First-principles data

As measured, AlP (F-43m) has a formation enthalpy of -166.5 kJ/mol, or -0.8628 eV/atom (single crystal, 298 K). Calculations on aluminum phosphide (space group P63/mmc, hexagonal) with DFT (PBE) yield a formation energy per atom of -0.4 eV/atom.

With PET-OMat-S (machine-learned potential), we obtain for TaNb3As2P2 (space group Cm) (-1.6% uniaxial strain along [010]) a volume of 17 Å³ per atom.

Calculations on BeCd2HgTe4 (space group Pm, monoclinic) (biaxial ε_∥ = +1.5%, (010) plane) with DFT (PBE) yield a lattice constant a of 6.525 angstrom, a unit-cell parameter b of 4.431 angstrom, a c of 9.157 angstrom, a calculated density of 5.926 g/cm^3, an avg. NN distance r_NN of 2.681 angstrom and a d_min(Hg–first shell) of 2.870 angstrom.

Calculations on cubic rubidium zinc fluoride (ε_biax = +1.5% in the (111) plane, all other strains zero) with DFT (PBE) yield a low-frequency dielectric constant of 11.

Calculations on Ti2GaC MAX phase with PET-OMAD-S (machine-learned potential) yield a volume of 13 Å³ per atom.

Calculations on TaNbC2 (space group P-6) with r2SCAN meta-GGA yield a volume of 12 Å³ per atom.

In the lab, SiO2 (P42/mnm) shows an optical gap of 8.75 eV (single crystal, 290 K, optical absorption threshold). With TPSS, we obtain for SiO2 (space group P6222) a calculated minimum direct band gap of 6.413 eV.

Calculations on sodium manganese dioxide (space group P-1, triclinic) with DFT (PBE) (remark: doubtful) yield an electron effective mass m* of 2.28 m₀.

With DFT (PBEsol), we obtain for Ti3NiSi4 (space group Pm, monoclinic) (+0.5% uniaxial deformation along [010]) a calculated E_gap of 0.0 eV.

Calculations on FeCoB2 (space group P21/m, monoclinic) (+1% uniaxial deformation along [100]) with DFT (PBE) yield a volume of 8 Å³ per atom.

When ZrSiO4 (α, I41/amd) is measured, the formation enthalpy is -2031.2 kJ/mol, or -3.5087 eV/atom (298 K). Calculations on zirconium silicate (space group F-43m, cubic) with DFT (PBEsol) (remark: doubtful: it includes the strain energy of another functional's geometry) yield a formation energy per atom of -3.0 eV/atom.

With GFN1-xTB (tight binding), we obtain for MoSSe (space group P-6m2) (+4.5% shear strain between [11-20] and [1-100]) a calculated minimum direct band gap of 0.556 eV.

When PbSnO3 (phase not stated) is measured, the density is 8.1 g/cm³. With rev-vdW-DF2, we obtain for lead metastannate (space group P4mm, tetragonal) a calculated density of 8.879 g/cm^3, an avg. NN distance r_NN of 2.152 angstrom, a lattice constant a of 4.102 angstrom and an average Sn-site bond length (first coordination sphere) of 2.018 angstrom.

In the lab, unstrained AlSb (F-43m) shows a hole mass of 0.4 m_e (mean value). With AM05, we obtain for wurtzite aluminum antimonide (biaxial ε_∥ = +0.75%, (0001) plane) a harmonic average of the effective mass of holes over crystal directions of 0.222 m₀.

Calculations on KMgBi (space group P4/nmm) with AM05 (remark: without LO-TO splitting) yield an ω_max(Γ) of 253 1/cm.

Calculations on a 2D sheet of MoSeTe (under an in-plane biaxial strain of +0.5%) with HSE06 hybrid DFT (remark: doubtful) yield a conduction band minimum below the vacuum level of 4.2 eV.

With SevenNet-l3i5 (machine-learned potential), we obtain for CsPbClBr2 (space group P4/mmm, tetragonal) a volume of 42 Å³ per atom.

Calculations on Janus SnSSe (space group P3m1) (+2.4% uniaxial strain along [11-20]) with PBE+D3(BJ) yield a lattice constant a of 3.762 angstrom, a c of 5.850 angstrom, a calculated density of 5.244 g/cm^3, an avg. NN distance r_NN of 2.629 angstrom, a d_min(Se–first shell) of 2.690 angstrom and a maximum first-shell bond length around selenium of 2.718 angstrom.

Calculations on Ga2SeS (space group P63mc) (+1.5% biaxial strain in the (0001) plane) with PBE+D3(BJ) yield a harmonic average of the effective mass of holes over crystal directions of 0.287 m₀, an E(ε) − E(0) of 3.415 meV per atom and an average in-plane stress (σ_xx + σ_yy)/2 (tensile > 0) of 1.695 GPa.

With DFT (PBE), we obtain for ordered W0.5Mo0.5O3 (space group P4mm, tetragonal) (at 1.5 GPa) (remark: without LO-TO splitting) an ω_max(Γ) of 995 1/cm.

Calculations on MgZnO2 (space group Pmn21) (-2.4% uniaxial strain along [001]) with DFT (PBEsol) yield a volume of 12 Å³ per atom.

Experiment gives Mg0.4Zn0.6O (alloy, wurtzite, P63mc) an optical gap of 4.35 eV (film, 298 K, direct-gap plot, excitonic edge, barrier layer, optical transmittance). Calculations on ordered Mg0.4Zn0.6O (space group Cm, monoclinic) (uniaxially strained by +1.5% along [100], zero transverse strain) with HSE06@PBE yield a calculated E_gap of 3.4 eV.

With DFT (PBEsol), we obtain for NiAg (space group Cmmm) a net spin moment of 0.1 Bohr magnetons per atom.

With AM05, we obtain for CoPd3Si4 (space group Pm) a DOS(E_F) of 0.270 states/eV per atom.